orthorhombic Bi$_{2}$In$_{2}$Pd$_{3}$Co$_{3}$ (#25), +1% (010) biaxial strain | DFT-PBEsol | distance from cobalt to the furthest atom in its first coordination sphere: 2.928 angstrom | (010) out-of-plane strain: -0.534 %
hexagonal Sn$_{6}$Mn$_{6}$Hf (#191) | DFT-PBEsol (remark: doubtful: the average over energy may be far from the value at the Fermi level itself, and can even change the other way) | mean density of states in a window of roughly ±0.4 eV centred on E$_{F}$: 0.541 states/eV per atom | spin polarization around the Fermi energy: -1.39 %
SiO2 (P6222) | HSE06@PBE | computed band gap E$_{g}$: 7.4 eV [experiment: SiO2 (quartz, P3121): band gap 9.0 eV (approximate)]
hexagonal Pb$_{4}$Hg$_{3}$InNa$_{8}$ (#187), +1.5% (0001) biaxial strain | DFT-PBE | mean atomic volume: 31 Å³/atom
rammelsbergite (NiAs2) (Pnnm) | revPBE | mean atomic volume: 17 Å³/atom [experiment: volume 16.29 Å³/atom (diffraction)]
rhombohedral MoW$_{5}$NbTa (#160) | DFT-PBEsol | formation enthalpy: -0.1 eV atom⁻¹
trigonal Se, at p = 4 GPa | DFT (LDA) | mean atomic volume: 21 Å³/atom [experiment: Se (P3121) at ambient pressure: volume 26.10 Å³/atom (diffraction)]
cubic RuCs$_{2}$Cl$_{6}$ (#225) | DFT-PBEsol | length of lattice vector a: 10.09 angstrom | calculated density: 3.749 g/cm3 | mean NN distance: 2.601 angstrom | shortest Cs nearest-neighbour distance: 3.573 angstrom | distance from cesium to the furthest atom in its first coordination sphere: 3.573 angstrom
cubic IrSrBa$_{2}$O$_{6}$ (#225), uniaxial strain ∥ [001]: -1% | DFT-PBEsol (remark: not the ground state; doubtful) | mean density of states in a window of roughly ±0.2 eV centred on E$_{F}$: 0.883 states/eV per atom | spin polarization around the Fermi energy: 27.27 %
orthorhombic Mo$_{3}$V$_{3}$C$_{4}$ (#38) | DFT-PBE | length of lattice vector a: 2.981 angstrom | b lattice parameter: 8.265 angstrom | c: 8.304 angstrom
alpha-SrSi$_{2}$, +2.25% (001) biaxial strain | DFT-r2SCAN | mean atomic volume: 24 Å³/atom [experiment: unstrained SrSi2 (P4332): volume 23.04 Å³/atom (diffraction)]
TiSnS4, sheet, +2.4% biaxial strain in its plane | PW91 | ΔE vs. the undeformed cell: 10.29 meV/atom | average in-plane stress (tensile positive): 1.755 N/m
tetragonal InSc$_{3}$N$_{4}$ (#123) | SevenNet-0 (machine-learned potential) | mean atomic volume: 12 Å³/atom
hexagonal CoMnP (#189) | DFT-PBE | mean density of states in a window of roughly ±0.2 eV centred on E$_{F}$: 0.534 states/eV per atom | spin polarization around the Fermi energy: -51.10 % | highest spin moment of any atom: 2.691 μB
orthorhombic GeSi$_{3}$O$_{8}$ (#65), -0.8% (001) biaxial strain | DFT-PBEsol | mean atomic volume: 8 Å³/atom
orthorhombic AlGaMn$_{6}$ (#65) | DFT-PBEsol | formation enthalpy: -0.1 eV atom⁻¹